1. CoO3Sn (space group R-3), -3% uniaxial deformation along [0001]: r2SCAN net magnetization 0.60 μB/atom
2. F2O2Pd (space group P-1), under 2 GPa: LDA volume 10.9 Å3/atom
3. OZr3 (space group R-3c), +1% (11-20) biaxial strain: r2SCAN volume 18.2 Å3/atom [lab value: unstrained OZr3 (R-3c): volume 17.83 Å³/atom (diffraction)]
4. AsBa4I5 (space group Immm): SOGGA G_H 9.42 GPa, Young's modulus E in the Hill approximation 23.95 GPa, ν (Hill average) 0.271, longitudinal sound speed in the polycrystalline material 2.514 km s⁻¹, isotropic aggregate V_S 1.410 km s⁻¹
5. Cu2HgS2SeSiTe (space group P1): HSE06 (remark: doubtful) directional harmonic mean hole mass ⟨1/m_h*⟩⁻¹ 0.300 mₑ
6. CrHf2Ni (space group P4/mmm), lattice parameters set to Hf2CrPt values: SevenNet-0 (machine-learned potential) (remark: doubtful: it relaxed to a cell whose proportions differ from the given one's by over 8%) C44 22.72 GPa, ν (Hill average) 0.380, longitudinal sound speed in the polycrystalline material 3.797 km s⁻¹, isotropic aggregate V_S 1.672 km s⁻¹, Debye characteristic temperature from elastic data 216.5 K
7. CuGeP3Si (space group Cm), Cm ordered phase, 57% dissimilar pairs: r2SCAN volume 18.5 Å3/atom
8. HfO4Si (space group I4_1/amd): PBEsol directional harmonic mean hole mass ⟨1/m_h*⟩⁻¹ 2.336 mₑ
9. CuPtRhTi (space group Pmmm): PET-OMat-S (machine-learned potential) (remark: without LO-TO splitting) highest Γ-point phonon frequency 222 cm-1
10. Ti6NiAl (space group Pm-3), +1% biaxial strain in the (001) plane, other dimensions held: r2SCAN+rVV10 density of states within about 0.2 eV of the Fermi energy 1.261 states/eV per atom, total energy per atom referenced to zero strain 2.624 meV/atom, ⟨σ_∥⟩ (tension positive) 2.815 GPa
11. Ag3Co3NiRu (space group P1), P1 ordered phase, 40% dissimilar pairs: HSE06 (remark: doubtful: it includes the strain energy of another functional's geometry) E_f 0.25 eV atom⁻¹
12. AgAuK2S2 (space group C2/m): r2SCAN+D3(BJ) directional harmonic mean hole mass ⟨1/m_h*⟩⁻¹ 0.945 mₑ
13. CoTaTi (space group Fmmm), +4.5% (010) biaxial strain: r2SCAN lattice parameter along the a axis 5.265 angstrom, b-axis lattice constant 7.978 angstrom, unit cell dimension c 8.853 angstrom, mass per unit volume 10.28 g/cc, average distance from each atom to its closest neighbor 2.560 angstrom, shortest Co–neighbor distance in the first coordination shell 2.512 angstrom
14. GaRu8 (space group I4/mmm): GAM volume 13.9 Å3/atom
15. SrTe3 (space group P-42_1m), under 1 GPa: PBEsol calculated minimum vertical band gap 0.780 eV
16. Ca3Sc2Cr2As2O5 (space group I4/mmm): r2SCAN net magnetization 0.00 μB/atom
17. As2Br2SSe (space group Pm): r2SCAN+rVV10 E_f -0.40 eV atom⁻¹
18. CaFeO2 (space group P4/mmm), at 4 GPa: PBEsol (remark: doubtful) density of states within about 0.2 eV of the Fermi energy 0.443 states/eV per atom, mean magnitude of the group velocity on the Fermi surface 3.866 10⁵ m/s
19. AlFe4GaN2 (space group P-6m2): optPBE-vdW volume 10.6 Å3/atom
20. CsPdO6I (space group P312): SevenNet-l3i5 (machine-learned potential) volume 18.4 Å3/atom
21. Ge2HfNi2 (space group I4/mmm): rVV10 volume 15.3 Å3/atom
22. Ag2CdSiSe2Te2 (space group Pm): PBEsol E_f -0.20 eV atom⁻¹
23. Cd4S3Te3Zn2 (space group P3m1): SOGGA (remark: doubtful: the gap is so narrow that the bands may be crossed or inverted) calculated electronic band gap 0.10 eV
24. Zr2WAg (space group P4/mmm): RPA@r2SCAN E_f 0.04 eV atom⁻¹